{"formula": "MgO₂Zn", "sg": "R3̄m", "xc": "HSE06@PBE", "calculated smallest valence-to-conduction band gap at the same k-point [eV]": 4.538, "experiment": "MgO2Zn (alloy, P63mc): band gap = 4.5 eV (film)"}
{"formula": "β-Ge₂Hg₃K₂S₈", "xc": "AM05", "calculated smallest valence-to-conduction band gap at the same k-point [eV]": 2.046}